{"compound": "HPbOCl", "space_group": "Pnma", "method": "rev-vdW-DF2", "theoretical largest energy gap near the Fermi level [eV]": 3.302, "theoretical energy of the lowest unoccupied state relative to the highest occupied state [eV]": 3.302}
{"compound": "NiAs-type VP", "system": "(101̄0) face, 5.4-Å-thick slab", "method": "DFT (PBE)", "workfunction [eV]": 4.8}
{"compound": "orthorhombic MgSiN₂", "method": "DFT (PBE)", "mean atomic volume [Å³ per atom]": 11}
{"compound": "trigonal InGaAlP₃", "space_group": "P3m1, No. 156", "system": "cadmium-on-indium substitution, (0001) biaxial strain ε_∥ = +1% (ordered-cell indexing), 1 of 4 sublattice sites", "method": "DFT (PBEsol)", "energy of substitution [eV]": 0.9}
{"compound": "marcasite-type RuAs₂", "method": "DFT (PBEsol)", "unit-cell edge length a [Å]": 5.431, "b [Å]": 6.171, "length of lattice vector c [Å]": 2.967, "crystal density [g cm⁻³]": 8.380, "average nearest-neighbour interatomic distance [Å]": 2.435, "shortest interatomic distance [Å]": 2.435, "observed": "a = 5.428, b = 6.183, c = 2.969 Å (diffraction, on the paper's own axes), density = 8.25 g/cm³ (marcasite, from X-ray cell)"}
{"compound": "trigonal NbWSSe₃", "space_group": "P3m1, No. 156", "system": "neutral tungsten on the selenium site (site 2 of 3), 24-site supercell", "method": "rev-vdW-DF2", "average outward displacement of the defect's nearest neighbors [Å]": -0.184, "maximum change in position of a host atom [Å]": 0.207}
{"compound": "SnPbSi4Ge6", "space_group": "Cm", "method": "r2SCAN meta-GGA", "theoretical energy band gap [eV]": 0.3}
{"compound": "tetragonal ordered Zr₀.₅Ti₀.₅N", "space_group": "P4/mmm, No. 123", "system": "(1 1 0) face, 8.9-Å-thick slab", "method": "DFT (PBE)", "E_surf [J m⁻²]": 1.3}
{"compound": "Li3Ti2Ni2O8", "space_group": "C2/m", "method": "DFT-LDA", "unit-cell edge length a [Å]": 9.830, "b [Å]": 5.760, "length of lattice vector c [Å]": 5.771}
{"compound": "monoclinic InGa₂Al₃N₆", "space_group": "Cm, No. 8", "system": "neutral nitrogen vacancy defect (next to 3 Al and 1 Ga), 36 atoms per supercell, pure elements as reference", "method": "DFT (PBE)", "formation enthalpy [eV]": 4.8}
{"compound": "triclinic Rb₃Ag₂AuC₆N₆", "space_group": "P1̄, No. 2", "method": "PET-OMat-S (machine-learned potential)", "B_0 [GPa]": 10}
{"compound": "rhombohedral ordered Sn₀.₅Ge₀.₅", "space_group": "R3̄m, No. 166", "system": "(0001) face, hydrogen-terminated film, 7.1 Å thick", "method": "rVV10", "IP [eV]": 4.7}
{"compound": "rhombohedral Zn₃NiTiSiO₈", "space_group": "R3m, No. 160", "method": "DFT (PBEsol)", "remark": "doubtful", "electron effective mass [m_e]": 3.20}
{"compound": "rhombohedral GeBiSbTe₄", "space_group": "R3m, No. 160", "system": "ultrathin sheet, 1-layer", "method": "HSE06 hybrid DFT", "remark": "doubtful", "electron affinity [eV]": 4.9}
{"compound": "AlGaPAs", "space_group": "Pmc21", "method": "DFT-LDA", "mixing enthalpy with respect to Pmc21 Al₂PAs and Pmc21 Ga₂PAs [meV/atom]": 4.164}
{"compound": "orthorhombic PdNi", "space_group": "Pmmn, No. 59", "system": "(0 0 1) face, 10.8-Å-thick slab", "method": "vdW-DF-cx", "remark": "doubtful: it includes the strain energy of another functional's geometry", "E_surf [J m⁻²]": 2.2}
{"compound": "trigonal InAl₂P₂As", "space_group": "P3m1, No. 156", "system": "(112̄0) face, 4.0-Å-thick slab", "method": "HSE06@PBE", "electron affinity [eV]": 3.4}
{"compound": "rutile HfO2", "space_group": "P42/mnm", "system": "(001) surface, 14.6 Å film", "method": "HSE06@PBE", "IP [eV]": 6.8}
{"compound": "MoSSe", "system": "nitrogen-on-sulfur substitution in a sheet, biaxially strained in plane by +1%, doped at 1 in 12", "method": "DFT (PBEsol)", "unit-cell edge length a [Å]": 3.232, "thickness d from the bottommost to the topmost atom [Å]": 3.403, "mean dopant–neighbour distance over the 3 closest atoms [Å]": 1.995, "per-atom area change ΔA/A_0 [%]": 0.000}
{"compound": "CdGeN₂", "system": "thin film exposing the (112̄0) face, thickness: approx. 8 Å, indexing: ordered cell", "method": "DFT (PBEsol)", "electron affinity [eV]": 4.9}
{"compound": "tetragonal Cu₈O₃S", "space_group": "P4̄2m, No. 111", "system": "neutral oxygen vacancy defect (site 2 of 2), 24 atoms per supercell, pure elements as reference", "method": "SevenNet-0+D3(BJ) (machine-learned potential)", "remark": "doubtful: it relaxed to a cell whose proportions differ from the given one's by over 8%", "formation enthalpy [eV]": 2.1}
{"compound": "orthorhombic TaRe", "space_group": "Cmmm, No. 65", "system": "(1 0 0) face, 11.0-Å-thick slab", "method": "DFT (PBE)", "remark": "doubtful: it includes the strain energy of another functional's geometry", "E_surf [J m⁻²]": 3.4}
{"compound": "Mg5ZnO6", "space_group": "C2/m", "system": "neutral Zn-on-Mg antisite (site 1 of 3), 24-atom cell", "method": "DFT (PBE)", "average outward displacement of the defect's nearest neighbors [Å]": 0.030, "maximum change in position of a host atom [Å]": 0.032}
{"compound": "trigonal ordered K₀.₅Rb₀.₅AlGeO₄", "space_group": "P3, No. 143", "method": "MACE-MPA-0 (machine-learned potential)", "mean atomic volume [Å³ per atom]": 16}
{"compound": "Ni3InBi", "space_group": "P-6m2", "system": "neutral In vacancy, 30-atom cell", "method": "DFT (PBE)", "average outward displacement of the defect's nearest neighbors [Å]": 0.095, "maximum change in position of a host atom [Å]": 0.248}
{"compound": "monoclinic TiBr₃Cl", "space_group": "P2, No. 3", "method": "PET-MAD-S 1.6+D3(BJ) (machine-learned potential)", "E_f [eV per atom]": -1.6}
{"compound": "tetragonal RhNiAs", "space_group": "P4/nmm, No. 129", "system": "(1 0 0) face, 8.9-Å-thick slab", "method": "DFT (PBEsol)", "average nearest-neighbour interatomic distance [Å]": 2.351, "slab thickness d between the centres of the outermost atoms [Å]": 7.195, "shortest interatomic distance [Å]": 2.320}
{"compound": "rhombohedral ordered Hg₀.₂Zn₀.₈S", "space_group": "R3m, No. 160", "method": "PBEsol+D3(BJ)", "electron effective mass [m_e]": 0.14}
{"compound": "hexagonal MoSeTe", "space_group": "P6₃mc, No. 186", "method": "rev-vdW-DF2", "remark": "without LO-TO splitting", "maximum zone-center phonon frequency (no LO-TO splitting) [1/cm]": 315}
{"compound": "ZrSi2-type HfSi₂", "system": "(0 0 1) face, 3.6-Å-thick slab", "method": "DFT (PBEsol)", "DOS within ~0.2 eV of E_F [states/eV per atom]": 0.623}
{"compound": "rhombohedral PbSnSeTe", "space_group": "R3m, No. 160", "system": "(112̄0) face, 6.7-Å-thick slab", "method": "PBE0@PBE", "theoretical E_g (direct) [eV]": 1.808}
{"compound": "ThCr2Si2-type LaCo₂P₂", "system": "chlorine-on-phosphorus substitution, 25% Cl-doped", "method": "DFT (PBEsol)", "unit-cell edge length a [Å]": 3.705, "length of lattice vector c [Å]": 11.26, "mean dopant–neighbour distance over the 4 closest atoms [Å]": 2.360, "relative change in mean atomic volume [%]": 0.613}